MgSb2O4 in P4_2/mbc by HSE06 hybrid DFT -> calculated VBM–CBM gap 3.34 eV
CO2 (carbon dioxide) in Pa-3 by HSE06 hybrid DFT -> calculated VBM–CBM gap 8.53 eV
Cs2Ag2Cu2TaVTe8 in P2 by DD-r2SCANH with spin-orbit coupling -> calculated VBM–CBM gap 1.47 eV
cadmium gold indium telluride (Cd2AuInTe4) in I-42m by HSE06 hybrid DFT -> calculated VBM–CBM gap 0.76 eV
lead bismuth telluride (PbBiTe4) in P-3m1 by HSE06 hybrid DFT -> calculated VBM–CBM gap 0.80 eV
Hg7Se2 in P-4m2 by r2SCAN+rVV10 -> calculated VBM–CBM gap 0.00 eV
Re6OsPt intermetallic in P-6m2 by HSE06 hybrid DFT -> calculated VBM–CBM gap 0.00 eV
HfTiO4 (hafnium titanate) in Pca2_1 by HSE06 hybrid DFT -> calculated VBM–CBM gap 4.63 eV [lab value: HfTiO4 (orthorhombic, Pbcn): optical gap = 3.42 eV (film, as deposited, indirect allowed transition, XPS Hf:Ti 0.48:0.52, optical absorption)]
scandium indium oxide (ScInO3) in R-3 by HSE06 hybrid DFT -> calculated VBM–CBM gap 4.92 eV
strontium copper oxide (Sr5Cu2O8) in I4/mmm by r2SCAN+U -> calculated VBM–CBM gap 0.74 eV
Ca4LaIr intermetallic in I4/m by DFT (PBEsol) -> calculated VBM–CBM gap 0.00 eV
Ti2O3F2 in Immm by HSE06 hybrid DFT -> calculated VBM–CBM gap 3.85 eV
(NO)(CO2)(BF4) in P21/m by HSE06 hybrid DFT -> calculated VBM–CBM gap 3.93 eV
LiNi2As in Fm-3m by r2SCAN meta-GGA -> calculated VBM–CBM gap 0.00 eV
cobalt ruthenium boride (Co3RuB5) in Cmcm by r2SCAN meta-GGA -> calculated VBM–CBM gap 0.00 eV
CaBiSbO6 in P312 by HSE06 hybrid DFT -> calculated VBM–CBM gap 3.23 eV
L12 TiPd3 in Pm-3m by r2SCAN meta-GGA -> calculated VBM–CBM gap 0.00 eV
CsMnBi intermetallic in P4/nmm by HSE06 hybrid DFT -> calculated VBM–CBM gap 1.27 eV
In6RuSi2O8 in Fm-3m by r2SCANh -> calculated VBM–CBM gap 0.97 eV
Pd2AgAu2 intermetallic in Cmmm by r2SCAN meta-GGA -> calculated VBM–CBM gap 0.00 eV
Hf3Bi in Pm-3n by r2SCAN+rVV10 -> calculated VBM–CBM gap 0.00 eV
magnesium gallium oxide (Mg13GaO12) in P4/nmm, ISPIN = 1 by r2SCAN meta-GGA -> calculated VBM–CBM gap 0.00 eV
SnTe (tin(II) telluride) in Pnma by HSE06 hybrid DFT -> calculated VBM–CBM gap 0.47 eV [lab value: SnTe (rock salt, Fm-3m): band gap = 0.18 eV]
BaMn2As2 (barium manganese arsenide) in I4/mmm by HSE06 hybrid DFT -> calculated VBM–CBM gap 1.05 eV [lab value: band gap = 0.86 eV (single crystal, infrared transmission)]